crystal & symmetry & system & theory & remark & result & measured \\
\hline
PdPt3S8 & P-3m1 & - & HSE06+D3(BJ) & doubtful: it includes the strain energy of another functional's geometry & enthalpy of formation -0.45 eV atom⁻¹ & - \\
In5P4Sb & I-4m2, No. 119 & - & GFN1-xTB (tight binding) & - & mean atomic volume 27.9 Å³/atom & - \\
HfZr2S3Te3 & Cm, No. 8 & - & rVV10 & - & enthalpy of formation -1.25 eV atom⁻¹ & - \\
ScZnAlO4 & R3m, No. 160 & - & PET-OMat-S (machine-learned potential) & without LO-TO splitting & maximum zone-center phonon frequency (no LO-TO splitting) 675 cm⁻¹ & - \\
NaLaRuH6 & F-43m, No. 216 & strained +4.5% in shear between [001] and [110] & PBEsol & - & strain energy Es 2.254 meV/atom; shear component of the stress tensor 1.531 GPa & - \\
Rb2PdCuF6 & Fm-3m, No. 225 & constrained to the Rb2PdAgF6 lattice & r2SCAN & - & spin polarization P close to the Fermi level 99.99 %; maximum site-projected spin moment 1.348 μ_B & - \\
In5Ga3N8 & Cm, No. 8 & - & r2SCAN & - & mean nearest-neighbour (NN) distance of gallium for a coordination number of 4 1.986 Å & - \\
TaNb5Fe2 & I4/mmm, No. 139 & - & HSE06 & - & computed band-gap energy 0.00 eV & - \\
NbCoNiAl & F-43m & +2% uniaxial strain along [111], other dimensions held & optB88-vdW & - & magnetization M 0.22 Bohr magnetons per atom & - \\
Ba3AsCl3 & Pm-3m, No. 221 & - & r2SCAN & - & enthalpy of formation -2.36 eV atom⁻¹ & - \\
PbMgZn2Se2Te2 & Cm & on the lattice of PbZn2CdSe2Te2 & HSE06 & doubtful: this method may have relaxed the cell to another structure than the given one & computed min. direct gap 2.327 eV & - \\
Mg4TeSe3 & Pm-3m & - & PET-OMat-S (machine-learned potential) & - & lowest zone-centre optic mode frequency (negative when imaginary) 53.05 cm⁻¹ & - \\
RhIr2Al3 & P4/mmm, No. 123 & - & PET-OMat-S (machine-learned potential) & without LO-TO splitting & maximum zone-center phonon frequency (no LO-TO splitting) 398 cm⁻¹ & - \\
PdNiO2 & R-3m, No. 166 & under biaxial strain of +0.5% in the (0001) plane & HSE06 & - & mean density of states in a window of roughly ±0.2 eV centred on EF 0.457 states/eV per atom; mean magnitude of the group velocity on the Fermi surface 3.830 10⁵ m/s; strain energy Es 0.552 meV/atom; average in-plane stress (tensile positive) 1.634 GPa & - \\
CdZn2S3 & P3m1, No. 156 & under biaxial strain of +2.4% in the (11-20) plane, other dimensions fixed & PBE0@PBE & - & computed band-gap energy 3.06 eV & - \\
K2InH5 & P4/mmm, No. 123 & - & HISS & without LO-TO splitting & maximum zone-center phonon frequency (no LO-TO splitting) 1441 cm⁻¹ & - \\
HfTiB4 & P6/mmm, No. 191 & superlattice with 1/1 periodicity & PBEsol & - & unscreened plasma energy averaged over polarisation directions 4.043 eV; in-plane Drude plasma frequency 4.244 eV; ħω_p,c 3.609 eV; ρ0λ averaged over transport directions 22.00 10⁻¹⁶ Ω m²; ρλ perpendicular to the c-axis 19.48 10⁻¹⁶ Ω m²; product of resistivity and electron mean free path along the c direction 29.68 10⁻¹⁶ Ω m² & - \\
RbK3Cu4O4 & Imm2, No. 44 & - & HSE06 & - & mean atomic volume 22.7 Å³/atom & - \\
Ti4N3O & Cmmm, No. 65 & - & PBEsol+DMFT & - & largest lasting magnetic moment of any d shell in the paramagnetic regime 0.103 μ_B; max. instantaneous d moment 1.453 μ_B; quasiparticle mass enhancement 1.212 & - \\
PdAuZn & I4mm, No. 107 & - & AM05 & - & mean atomic volume 14.8 Å³/atom & - \\
Mg2LaCu2 & I4/mmm & - & PET-OMat-S (machine-learned potential) & - & enthalpy of formation -0.16 eV atom⁻¹ & - \\
InAs & Pa-3, No. 205 & - & PBEsol & - & computed band-gap energy 0.00 eV & InAs (F-43m): band gap = 0.42 eV (at 2 K, by photoluminescence, on a single crystal) \\
In2S2Te & Cc & - & vdW-DF-cx & - & mean atomic volume 29.4 Å³/atom & - \\
Nb6IrPt & Pm-3, No. 200 & - & LAK & - & mean density of states in a window of roughly ±0.4 eV centred on EF 0.820 states/eV per atom & - \\
Cu2HgSnSe2STe & Cm & - & PET-MAD-S 1.6 (machine-learned potential) & - & K0 57 GPa & - \\
RbNaZn2P2 & P4mm, No. 99 & - & PET-MAD-S 1.6 (machine-learned potential) & - & Voigt–Reuss–Hill shear modulus 19.83 GPa; Hill Young's modulus EH 49.05 GPa; elastic tensor component C11 83.73 GPa; elastic tensor component C12 12.39 GPa; elastic tensor component C13 16.43 GPa; elastic tensor component C33 38.03 GPa & - \\
BaRh2B2 & I4/mmm, No. 139 & - & r2SCAN & - & a-axis lattice constant 3.911 Å; lattice constant c 11.43 Å; density ρ 6.926 g/cc; nearest-neighbor distance averaged over all atoms 2.373 Å & a = 3.915 Å \\
In2Al3As4Sb & R3m, No. 160 & - & PBEsol & - & K0 61 GPa & - \\
GaAl3P3Sb & Cm, No. 8 & -3% [010] uniaxial strain & r2SCAN & without LO-TO splitting & maximum zone-center phonon frequency (no LO-TO splitting) 429 cm⁻¹ & - \\
Lu2PtAl3 & R-3m, No. 166 & - & MACE-MPA-0 (machine-learned potential) & without LO-TO splitting & maximum zone-center phonon frequency (no LO-TO splitting) 369 cm⁻¹ & - \\
KTiF2BrCl & I4/mmm, No. 139 & - & LDA & - & mean density of states in a window of roughly ±0.4 eV centred on EF 0.411 states/eV per atom; spin polarization P close to the Fermi level 92.41 %; maximum site-projected spin moment 0.953 μ_B & - \\
NbMo4 & R-3m, No. 166 & - & PET-OMat-S (machine-learned potential) & - & Voigt–Reuss–Hill shear modulus 96.70 GPa; Hill Young's modulus EH 255.0 GPa; elastic tensor component C11 356.4 GPa; elastic tensor component C12 163.9 GPa; elastic tensor component C13 181.9 GPa; elastic tensor component C33 338.7 GPa & - \\